Simulation summary

- Nb$_{3}$W (P4/mmm, No. 123), in the WMo$_{3}$ lattice: LAK density of electronic states g(E) within roughly 0.2 eV on either side of the Fermi level 0.994 states/eV per atom, mean carrier speed at the Fermi energy 6.073 10⁵ m/s
- In$_{2}$PBr (Pmn2$_{1}$, No. 31), [100] axis strained uniaxially by +1.5%: PBE+D3(BJ) distance from bromine to the furthest atom in its first coordination sphere 2.767 Å, avg. transverse strain ε$_{T}$ -0.432 %
- Ga4Te2SeS (P3m1), P3m1 order with 12% unlike pairs: PBE+D3(BJ) formation enthalpy -0.42 eV/atom
- SnWSe$_{4}$ (Pmn2$_{1}$, No. 31), at p = 2 GPa: LDA calculated band gap E$_{g}$ 0.00 eV
- NiPtO$_{4}$ (C2/m, No. 12): rev-vdW-DF2 V/N 11.0 A^3/atom
- NaFe11O17 (Cm): PBE+U net magnetic moment μ 0.17 μB per atom
- Bi$_{3}$SbSeTe$_{5}$ (Cm, No. 8), ε$_{biax}$ = +1% in the (100) plane: PBE+D3(BJ) lattice parameter a 19.92 Å, cell length b 4.355 Å, lattice parameter c 7.554 Å, calculated density 7.483 g/cm³, mean NN distance 3.024 Å, d$_{min}$(Se–first shell) 2.859 Å
- Al$_{3}$Sc$_{3}$In$_{2}$N$_{8}$ (Pm, No. 6): PBE electron effective mass m* 0.29 mₑ
- niobium monoarsenide (I4$_{1}$md, No. 109), ε$_{biax}$ = +2.4% in the (001) plane: PBEsol (remark: without LO-TO splitting) highest-frequency Γ mode without LO–TO splitting 256 cm^-1 [measured: NbAs (I41md): highest zone-centre phonon = 268 cm⁻¹ (at room temperature, by Raman spectroscopy, on a single crystal)]
- Bi$_{2}$Sn$_{2}$Au$_{3}$ (Cm, No. 8), at p = 9 GPa: PBEsol density of electronic states g(E) within roughly 0.2 eV on either side of the Fermi level 0.384 states/eV per atom
- NbSSe (P6$_{3}$mc, No. 186), at p = 1 GPa: r2SCAN density of electronic states g(E) within roughly 0.2 eV on either side of the Fermi level 0.913 states/eV per atom
- Ga4Al2P3Sb3 (P-4m2): LDA hole effective mass (harmonic mean over directions) 0.122 mₑ
- lanthanum tetraboride (P4/mbm, No. 127): PBE density of electronic states g(E) within roughly 0.4 eV on either side of the Fermi level 0.130 states/eV per atom
- GeSi$_{3}$ (C2, No. 5), ε$_{biax}$ = -4.5% in the (001) plane: PBEsol calculated band gap E$_{g}$ 0.00 eV
- Ti$_{3}$HfSi$_{4}$ (Pm, No. 6): PET-OMAD-S (machine-learned potential) formation enthalpy -0.85 eV/atom
- potassium hexafluorotitanate(IV) (P$\bar{3}$m1, No. 164): r2SCAN calculated density 3.090 g/cm³, mean NN distance 2.077 Å, lattice parameter a 5.699 Å, lattice parameter c 4.586 Å, average K-site bond length (12 nearest neighbors) 2.871 Å [measured: density = 3.012 g/cm³ (relative density), a = 5.71, c = 4.65 Å (trigonal)]
- Ge$_{5}$Si$_{3}$ (P3m1, No. 156): PET-MAD-S 1.6 (machine-learned potential) minimum optical phonon frequency ω$_{min}$ at the Γ point (imaginary modes negative) 53.95 cm^-1
- ZnTlY$_{3}$P$_{4}$ (P$\bar{4}$3m, No. 215), ε$_{biax}$ = -0.8% in the (001) plane: PBE minimum optical phonon frequency ω$_{min}$ at the Γ point (imaginary modes negative) 51.59 cm^-1, mean clamped-ion dielectric constant 8.508
- AgTaO3 (R-3c), +1.5% uniaxial strain along [1-100]: PBEsol lattice parameter a 5.535 Å, lattice parameter c 13.73 Å, calculated density 9.300 g/cm³, mean NN distance 2.067 Å, d$_{min}$(Ag–first shell) 2.366 Å, distance from silver to the furthest atom in its first coordination sphere 2.391 Å [measured: unstrained AgTaO3 (perovskite type): density = 9.244 g/cm³ (X-ray cell volume)]
- PbCdO$_{2}$ (P4mm, No. 99): rev-vdW-DF2 calculated density 8.182 g/cm³, mean NN distance 2.266 Å, lattice parameter a 4.263 Å, average Pb-site bond length (4 nearest neighbors) 2.407 Å
- cubic perovskite lead metagermanate, uniaxially strained by +2% along [001], zero transverse strain: HSE06 calculated direct band gap 2.625 eV
- ZnMgO$_{2}$ (P4/mmm, No. 123), ε$_{biax}$ = +1.5% in the (001) plane: PBEsol strain energy 3.489 meV/atom, avg. in-plane stress (+ = tension) 3.979 GPa
- As$_{4}$O$_{4}$SeTe (C2/m, No. 12): PBE+D3(BJ) V/N 16.4 A^3/atom
- B2 PdMn (Pm$\bar{3}$m, No. 221), ε$_{biax}$ = +0.5% in the (001) plane: PBEsol net magnetic moment μ 0.00 μB per atom